* PbCdTe₂ (R3̄m): SevenNet-0 (machine-learned potential) bulk elastic modulus 40 GPa
* Ga₂AsBi (R3m), (112̄0) surface plane, thickness t = 4.2 Å: PBEsol ionization potential (IP) 4.82 eV
* Hf₃S₅Se, As_S (site 1 of 2) in a sheet, x_As = 5%: r2SCAN (remark: doubtful) work function Φ 6.35 eV
* InGa₃Al₂P₂As₄ (Pm): GFN1-xTB (tight binding) bulk elastic modulus 64 GPa
* Si₅C (I4̄m2): PET-MAD-S 1.6 (machine-learned potential) average volume per atom 16.4 Å³/atom
* Sn₂GeC (P4̄m2): PET-OMAD-S (machine-learned potential) average volume per atom 21.6 Å³/atom
* CaCd₂As₂ (P3̄m1): PBE average volume per atom 24.8 Å³/atom [lab value: volume = 23.99 Å³/atom (diffraction)]
* In4AsSb3 (Amm2), Cd substituting for In (next to 2 As and 2 Sb), 12.5% Cd: r2SCAN calculated ε(lowest unoccupied) − ε(highest occupied) 0.000 eV
* VCrBr₅Cl, freestanding sheet: PBE (remark: doubtful: it includes the strain energy of another functional's geometry) formation enthalpy -1.00 eV/atom
* ScGaN2 (P3m1), (11-20) surface, 10.1 Å film: LDA E_vac − E_CBM 2.76 eV
* CdSnTe₃ (R3m), (112̄0) surface plane, thickness t = 4.4 Å: PBEsol ionization potential (IP) 4.97 eV
* TiRuO₄ (Cmmm), (0 1 0) surface plane, thickness t = 9.9 Å: HSE06 calculated E_g 0.00 eV
* SnPtS₂Se₂ (P3m1), Al_Sn, 1/4 substitution: PBE+D3(BJ) (remark: doubtful) total magnetic moment per cell 0.441 μB, maximum atom-resolved spin moment 0.032 μB
* InSbTe3 (R3m), sheet, 3 layers: LDA (remark: doubtful) work function Φ 5.32 eV
* 2H-WSe₂, neutral V_W, 24-atom simulation cell, Se-rich chemical potentials: PBE (remark: doubtful: it includes the strain energy of another functional's geometry) defect formation energy 2.96 eV
* β-Si3N4 (P63/m), (0001) surface, 7.3 Å film: PBEsol E_vac − E_CBM 3.92 eV [lab value: Si3N4 (amorphous): electron affinity = 2.1 eV]